Q: What does HSE03 give for the (100) face of tetragonal SrCu2SiS4 (space group I-42m, #121) (slab thickness = 6.1 Å)?
A: The theoretical minimum direct band gap is 2.337 eV.
Measurements on bulk SrCu2SiS4 (P31) find a smallest direct gap of 3.4 eV (powder, diffuse reflectance).

Task: estimate the r2SCAN+SOC result for the (100) surface of IrB (space group Cmcm) (4.0 Å film).
Answer: γ_surf 2.61 J/m^2

Q: What does BLYP give for CdS (space group Cmc21)?
A: The hole eff. mass (directional harmonic avg.) is 0.333 m0.
Experiment gives CdS (wurtzite, zincblende) a hole mass of 0.8 m_e (300 K).

Task: estimate the SevenNet-0 (machine-learned potential) result for Cs2LuAgF6 (space group Fm-3m).
Answer: average volume per atom 20.1 Å^3/atom